Computed values

## ThSi2-type YSi2 [I41/amd], +0.5% biaxial strain in the (110) plane
SevenNet-l3i5 (machine-learned potential) results
volume: 19.5 Å³ per atom
expt.: unstrained YSi2 (P6/mmm): volume 17.71 Å³/atom (diffraction)

## RuIr2Si2 [P-3m1]
optB88-vdW results
density of states within about 0.2 eV of the Fermi level: 0.565 states/eV per atom

## Mn₂CrSnS₆ [R3]
GAM results
net magnetic moment: 1.20 μB per atom

## W₂Ru₅ [R-3m]
DFT (PBEsol) results
volume: 14.1 Å³ per atom

## CrCo₂Te₄ [C2/m]
PET-OMat-S (machine-learned potential) results
volume: 21.2 Å³ per atom

## Nb₄Ni₃Rh [Pmmm]
PET-OMat-S (machine-learned potential) results
bulk modulus: 187 GPa

## Mg₃LuAl₂N₃O₃ [C2/m]
DFT (PBEsol) results
shear modulus (Hill average): 138.7 GPa
Young's modulus (Hill average): 332.7 GPa
Poisson's ratio (Hill average): 0.199
longitudinal speed of sound in a polycrystal: 8.180 km/s
transverse speed of sound in a polycrystal: 5.013 km/s

## LiClF6 [R-3]
HSE06 hybrid DFT results
volume: 14.5 Å³ per atom

## Tl₆WO₁₂ [R-3]
evGW0@PBEsol results
calculated band gap: 0.87 eV

## C14H24N2NiO15P4 [C2/c], at 4 GPa
DD-r²SCANH results
net magnetic moment: 0.03 μB per atom

## SrPdBr₆ [R-3]
HSE06 hybrid DFT results
bulk modulus: 20 GPa

## MoCo₆Ti₅ [Cmmm]
r2SCAN meta-GGA results
formation energy: -0.35 eV per atom